DFT results

InAlP2 (P-4m2), +1% biaxial strain in the (001) plane, other dimensions held
functional: B3PW91
computed band-gap energy: 2.7 eV
lab value: Al0.5In0.5P (alloy, F-43m): smallest direct gap = 2.69 eV (film, 5 K)

Pd₄Al₃Ga (R3)
functional: PET-MAD-S 1.6 (machine-learned potential)
Hill-averaged shear modulus G_H: 62.93 GPa
aggregate Young's modulus Y (VRH): 164.2 GPa
single-crystal elastic constant C11: 222.4 GPa
single-crystal elastic constant C12: 97.44 GPa
single-crystal elastic constant C13: 98.36 GPa
single-crystal elastic constant C33: 230.4 GPa

MoC₂ (P6₂22)
functional: AM05
computed band-gap energy: 0.0 eV

Ba₃ZrTi₂O₉ (P4/mmm), (001) biaxial strain, ε = -3.6%
functional: WC
electron band mass: 0.56 m_0

YSc4N5 (I4/m)
functional: DFT-PBE
cell parameter a: 7.271 Å
unit-cell edge length c: 4.618 Å
D_calc: 4.609 g/cm3
avg. NN distance r_NN: 2.234 Å

LaTaO4 (P2/c)
functional: DFT-PBE
hole eff. mass (directional harmonic avg.): 1.912 m_0

MgHgSe2 (P3m1)
functional: r²SCAN+D4
average volume per atom: 28 A^3/atom

Sc3Al2N5 (R-3m), +1.5% uniaxial strain along [11-20]
functional: DFT-PBE
cell parameter a: 3.088 Å
unit-cell edge length c: 37.42 Å
D_calc: 4.134 g/cm3
avg. NN distance r_NN: 2.137 Å
minimum distance from N to its nearest neighbors: 2.086 Å
longest N bond length in the first coordination shell: 2.235 Å

PdNiGe2 (Pmn21), -2.4% uniaxial strain along [010]
functional: DFT-PBEsol
cell parameter a: 3.568 Å
b-axis length: 5.403 Å
unit-cell edge length c: 6.007 Å
D_calc: 8.899 g/cm3
avg. NN distance r_NN: 2.405 Å
minimum distance from Ge to its nearest neighbors: 2.390 Å

ZrGe₂Si₃N₈ (Pm)
functional: DFT-PBEsol
D_calc: 4.270 g/cm3
avg. NN distance r_NN: 1.780 Å
cell parameter a: 7.823 Å
b-axis length: 3.046 Å
unit-cell edge length c: 7.867 Å
conventional unit-cell parameter β: 116.1 deg

FeBC (P6₃mc)
functional: DFT-PBE
average volume per atom: 8 A^3/atom

TaWSe4, sheet
functional: r²SCAN+rVV10
near-Fermi-level density of states (DOS, window half-width ≈ 0.2 eV): 0.441 states/eV per atom